We ran r²SCAN+rVV10 on baria (P-6m2) and found that its surface energy weighted by Wulff facet area fractions is 0.75 J/m², its Wulff shape flatness is 1.24, its elongation of the Wulff shape is 1 and its 5 nm particle formation energy is -2.598 eV/atom.
We ran r²SCAN+rVV10 on the (100) surface of Zr4CsN5 (Cmmm) and found that its electron work function is 1.9 eV.
We ran HSEsol on YOCl (R-3m) and found that its formation energy per atom is -3.4 eV/atom. Measurements on YOCl (P4/nmm) find a formation enthalpy of -1005 kJ/mol, or -3.472 eV/atom (powder, 298 K, solution calorimetry in 4 N HCl).
We ran r²SCAN+rVV10 on SnPdK2S4 (I4/mcm) and found that its atomic volume is 24 Å³/atom.
We ran r²SCAN on sodium strontium orthoborate (P21/c) and found that its net magnetic moment μ is 0.0 Bohr magnetons per atom.
When Al4CdAs4S (R3m) is calculated with r²SCAN, the atomic volume is 23 Å³/atom.
When the (10-10) surface of Zr3N (R-3c) is calculated with r²SCAN, the surface energy σ is 2.0 J/m².
We ran HSE06 with spin-orbit coupling where it matters, over all directions on Ga2Mg3BaGe2O10Cl2 (P21/m) and found that its effective mass of electrons is 0.38 m_e.
We ran HSE on ordered CdTe0.75Se0.25 (I-42m) and found that its calculated band gap is 1.4 eV.
We ran r²SCAN on WTi2C3 (P63/mmc) and found that its bulk modulus is 309 GPa.
We ran r²SCAN+rVV10 on the (010) surface of BaHgSe2 (Pca21) and found that its ionization energy is 6.1 eV.
We ran G₀W₀@r²SCAN on LiRbO (P4/nmm) and found that its calculated G0W0 band gap is 4.14 eV.